First-principles data

TPSS predicts that MgLaAgGa2 [I-4m2] has a calculated band gap of 0.00 eV.
evGW0@r2SCAN predicts that NaSrLaBr6 [P3] has a calculated band gap of 6.72 eV.
HSE06 hybrid DFT predicts that Au3Cu3P2S8 [P1] has a calculated band gap of 2.50 eV.
v2-sregTM predicts that MgCu2WN4 [I-42m] (-3% uniaxial strain along [100]) has a calculated band gap of 0.00 eV.
r2SCAN+D4 gives BaCa4Te3Se2 [Cm] (+2.4% biaxial strain in the (010) plane) a calculated band gap of 1.87 eV.
r2SCAN+rVV10 gives β-oxygen a calculated band gap of 2.53 eV.
HSEsol predicts that potassium hexabromotitanate(IV) (K2TiBr6) [I4/m, No. 87] has a calculated band gap of 2.75 eV.
HSE06 hybrid DFT predicts that Ti6CuTe2 [P-62m, No. 189] has a calculated band gap of 0.00 eV.
rVV10 predicts that elemental phosphorus (P) [R-3m, No. 166] (uniaxial strain ∥ [0001]: +2.4%, transverse dimensions constant) has a calculated band gap of 2.14 eV. In experiments on unstrained P (orthorhombic black phosphorus (A17), Cmce), the band gap is 0.35 eV.
r2SCAN meta-GGA gives La4Ti3O12 [R-3, No. 148] a calculated band gap of 3.42 eV. Experiment gives it a band gap of 3.9 eV (powder, diffuse reflectance).
DFT-LDA gives Cd4HgSe2Te3 [R3m, No. 160] (at 2 GPa) a calculated band gap of 0.00 eV.
GGA-PBEsol gives Mn2CoInN [P4/mmm, No. 123] (biaxially strained by +2% in the (001) plane) a calculated band gap of 0.00 eV.
AM05 predicts that dizinc stannate (Zn2SnO4) [I-42d, No. 122] (at 2.5 GPa) has a calculated band gap of 1.11 eV.
evGW0@r2SCAN gives NaGeP [P63mc, No. 186] a calculated band gap of 1.39 eV.
HSE06+D3 gives InSH [Pm, No. 6] (-1% uniaxial strain parallel to [001]) a calculated band gap of 2.68 eV.
HSE06 hybrid DFT gives elpasolite Cs2KGaF6 (+3% uniaxial strain parallel to [001]) a calculated band gap of 8.38 eV.